DFT results

r2SCAN+D3(BJ)-ATM predicts that a Rh-on-Zn substitution in wurtzite zinc sulfide (space group P6_3mc, hexagonal) (1 of 18 replaced) has a net spin magnetization integrated over the cell of 3 μB and a highest spin magnetic moment among all atomic sites of 1.726 μB.
r2SCAN+D3(BJ)-ATM predicts that neutral interstitial Sc in ScHf2Ga9 (space group P4/mmm, tetragonal) (48-atom supercell, referenced to the pure elements) has a defect formation energy of 1.06 eV.
DFT (r2SCAN) gives CsRbFeH4 (space group I-4m2) a D(E) averaged from about 0.4 eV below to about 0.4 eV above EF of 0.515 states/eV per atom, a spin polarization P close to the Fermi level of -94.69 %, a highest spin magnetic moment among all atomic sites of 2.116 μB and a ΔH_mix relative to Cs2FeH4 (I4/mmm) and Rb2FeH4 (I4/mmm) of 6.814 meV per atom.
hybrid DFT (HSE06) predicts that the (010) surface of BaC2 (space group C2/c) (4.7 Å film) has a calculated energy band gap of 3.90 eV.
TM predicts that IrRh4In5 (space group P4/mmm, tetragonal) has a D(E) averaged from about 0.2 eV below to about 0.2 eV above EF of 0.365 states/eV per atom.
DFT (PBEsol) gives a Ga-on-Sb substitution in Au3Sb2 (space group Ibam, orthorhombic) (1 of 12 replaced) a substitutional energy of -0.34 eV.
hybrid DFT (HSE06) gives Sc4IrCuAuIn (space group P2/m, monoclinic) a D(E) averaged from about 0.4 eV below to about 0.4 eV above EF of 0.454 states/eV per atom and a ΔH_mix relative to Sc4IrCu2In (R-3m) and Sc4IrAu2In (R-3m) of -1.551 meV per atom.
MGGAC predicts that a Ru-on-Fe substitution (next to 2 Al and 12 Fe) in triiron aluminide (space group P4/mmm, tetragonal) (1 of 24 replaced) has a D(E) averaged from about 0.4 eV below to about 0.4 eV above EF of 0.521 states/eV per atom, a spin polarization P close to the Fermi level of -35.43 %, a net spin magnetization integrated over the cell of 60.3 μB and a highest spin magnetic moment among all atomic sites of 2.795 μB.
DFT (PBEsol) gives the (100) facet of In2Ga3As2Sb3 (space group Imm2, orthorhombic) (8.6 Å slab) a conduction band minimum below the vacuum level of 4.16 eV.
r2SCAN+D4 gives a 2D sheet of AcFI2 a conduction band minimum below the vacuum level of 3.07 eV.
hybrid DFT (HSE06) gives PdPt3Cu2Al2 (space group Fmm2, orthorhombic) a compression modulus of 195 GPa.
WC gives Li2SiTeSe2 (space group Cmc21) a reciprocal of the direction-averaged inverse hole effective mass of 0.485 m_0.
DFT (PBEsol) predicts that a neutral missing N atom (site 2 of 2) in ScTi5N6 (space group C2/m, monoclinic) (36-atom supercell, referenced to the pure elements) has a defect formation energy of 2.96 eV.
Experimentally, undoped LaAlO3 (R-3c) has a band gap of 5.6 eV (single crystal, optical measurement). LDA+U predicts that a Ni-on-Al substitution in rhombohedral lanthanum aluminate (with 25% nickel) has a calculated largest energy gap near the Fermi level of 2.250 eV and a calculated occupied-unoccupied gap of 0.000 eV.
PET-OMat-S+D3(BJ) (machine-learned potential) predicts that K2MgSnTe4 (space group I-42m, tetragonal) (remark: without LO-TO splitting) has a highest-frequency Γ mode without LO–TO splitting of 254 cm⁻¹.
mBEEF predicts that the (110) facet of YSc2InN4 (space group Imma, orthorhombic) (11.5 Å slab) (remark: doubtful: it includes the strain energy of another functional's geometry) has a surface energy σ of 0.99 J/m2.